Calculations on InSnTe3 (indium tin telluride) in P-31m, no. 162 with HSE06+D3(BJ) yield a formation energy of -0.23 eV/atom.

With HSE06, we obtain for CuNb2S6 (copper niobium sulfide) in P-1, no. 2 a formation energy of -0.60 eV/atom.

Calculations on HfTiSi (hafnium titanium silicide) in I4/mmm, no. 139 with MACE-MPA-0 (machine-learned potential) yield a formation energy of -0.74 eV/atom.

With vdW-DF, we obtain for NaCaLaH6 in P3 a formation energy of -0.61 eV/atom.

With LDA, we obtain for the Hf-Cu-In compound HfCuIn in P63mc, no. 186 a formation energy of -0.24 eV/atom.

With r²SCAN, we obtain for HgZn5S4Te2 in R3, no. 146 a formation energy of -0.70 eV/atom.

With r²SCAN, we obtain for rubidium hexachlorostannate in P-3m1, no. 164 a formation energy of -1.73 eV/atom. When Rb2SnCl6 (Fm-3m) is measured, the formation enthalpy is -1529 kJ/mol (powder, 298 K, solution calorimetry).

Calculations on BaLaZnNbO6 in P1, no. 1 with PBEsol yield a formation energy of -2.80 eV/atom.